Calculated properties

[r2SCAN] orthorhombic ordered Sn0.4Ge0.2Si0.4 [Imm2]: volume = 26 Å³/atom
[PET-MAD-S 1.6+D3(BJ) (machine-learned potential)] orthorhombic YSc3Al2N6 [Pmm2]: formation energy = -1.9 eV/atom
[PBEsol] Heusler TiFe2Sn, biaxial ε∥ = +1%, (001) plane: volume = 13 Å³/atom; vs observed: unstrained TiFe2Sn (Fm-3m): volume 13.96 Å³/atom (diffraction)
[rVV10] CdCuPb2O4 [I4mm]: volume = 17 Å³/atom
[PET-OMat-S (machine-learned potential)] Mg4Hg4S5Se3 [R3m]: volume = 26 Å³/atom
[r2SCAN] ThCr2Si2-type LaCo2Si2: density of states within about 0.2 eV of the Fermi level = 0.638 states/eV per atom
[PBEsol] monoclinic Hf5ZrCN5 [Cm]: volume = 12 Å³/atom
[PBE] SnGe5Se2Te4 [Cm], +1% uniaxial strain along [001]: hole mass (harmonic mean over directions) = 0.225 m_e, energy relative to the unstrained cell = 0.537 meV/atom, uniaxial stress, positive in tension = 0.683 GPa
[r2SCAN] Sr2TiSnO6 [Fm-3m]: theoretical band gap = 3.5 eV
[PET-OMat-S (machine-learned potential)] tetragonal potassium bromoplatinite [P4/mmm] (remark: without LO-TO splitting): highest zone-center phonon frequency = 221 cm-1; vs observed: highest zone-centre phonon 232 cm⁻¹ (vibrational spectroscopy)
[PBE] Hf2ZrTiO8 [Pm], +1.5% biaxial strain in the (010) plane (remark: doubtful): mean electron effective mass = 3.75 m_e
[PET-OMAD-S+D3(BJ) (machine-learned potential)] 2H-copper indium oxide [P6_3/mmc], biaxial ε∥ = +3.6%, (0001) plane: volume = 14 Å³/atom; vs observed: unstrained CuInO2 (R-3m): volume 13.60 Å³/atom (diffraction)
[LDA] orthorhombic CsLuTi2O6 [Amm2]: theoretical smallest direct gap = 2.953 eV
[PBEsol] SnGeSSe, freestanding sheet, isotropic in-plane strain of +1%: theoretical band gap = 0.9 eV
[PBE] orthorhombic barium monogermanide [Cmcm], uniaxial strain ∥ [001]: -1% (remark: doubtful): mean Fermi velocity = 2.936 10⁵ m/s
[HSE06@PBE] tetragonal barium aluminum tantalate [P4/mmm]: theoretical band gap = 2.8 eV
[LDA] hexagonal NbCoB [P-62m] (remark: doubtful): volume = 10 Å³/atom
[PBE+SOC] ordered GeS0.5Se1.5, freestanding sheet (remark: doubtful): work function = 5.6 eV
[PBEsol] trigonal ordered Ge0.375Si0.625 [P3m1], biaxial ε∥ = -1%, (0001) plane: energy relative to the unstrained cell = 2.880 meV/atom, mean in-plane stress, positive in tension = -2.184 GPa
[HSE06@PBE] monoclinic ordered GeSe0.25Te0.75 [C2/m], at a pressure of 2 GPa: theoretical band gap = 0.4 eV
[PBEsol] monoclinic CoCuAl5 [Cm], uniaxial strain ∥ [010]: +1.2%: density of states within about 0.2 eV of the Fermi level = 0.379 states/eV per atom, energy relative to the unstrained cell = 1.204 meV/atom, uniaxial stress, positive in tension = 2.189 GPa
[HSE06] monoclinic HfSnS4 [P2/m], +3% biaxial strain in (100), no Poisson relaxation: theoretical smallest direct gap = 0.954 eV
[PBEsol] trigonal Cs2CuScCl6 [P-3m1] (remark: doubtful): hole mass (harmonic mean over directions) = 6.121 m_e
[PBE] monoclinic V3Hf2Ta3C8 [Pm], biaxial ε∥ = +2%, (100) plane: lattice constant a = 6.231 Å, lattice constant b = 4.516 Å, lattice constant c = 7.133 Å, density = 10.68 g/cm³, mean distance to the nearest neighbour = 2.150 Å, shortest distance from C to its first shell of neighbours = 2.051 Å
[HSEsol] tetragonal ordered Hf0.5Ti0.5O2 [I-4m2], biaxial ε∥ = +2.4%, (001) plane: theoretical band gap = 3.5 eV; vs observed: Hf0.5Ti0.5O2 (orthorhombic, Pbcn): optical gap 3.42 eV (nanostructure, nanocrystalline sputtered film, allowed indirect transition, optical transmission)
[PBE] cubic nickel disilicide [Fm-3m], biaxial ε∥ = -1.5%, (111) plane: volume = 13 Å³/atom; vs observed: unstrained NiSi2 (Fm-3m): volume 13.17 Å³/atom (diffraction)
[PW91] rhombohedral ordered Sn0.25Si0.25Ge0.5 [R3m], +1% biaxial strain in (10-10), no Poisson relaxation: density of states within about 0.2 eV of the Fermi level = 0.042 states/eV per atom
[LDA] monoclinic ZnGeO2 [C2/m] (remark: doubtful: it includes the strain energy of another functional's geometry): formation energy = -1.3 eV/atom
[PBE] HT-clinoenstatite magnesium metasilicate, uniaxial strain ∥ [001]: -1%: longest distance from Si to its first shell of neighbours = 1.689 Å, mean transverse strain = 0.245 %
[LDA] PbSnO2, freestanding sheet, uniaxial Δa/a0 = +1.5%, with a the shortest lattice vector (remark: doubtful): electron affinity = 3.1 eV
[r2SCAN] orthorhombic AuAg9In2 [Cmmm], uniaxial strain ∥ [100]: +0.8%: longest distance from In to its first shell of neighbours = 3.002 Å, mean transverse strain = -0.251 %
[WC] MgZnO2 [P3m1]: bulk modulus = 131 GPa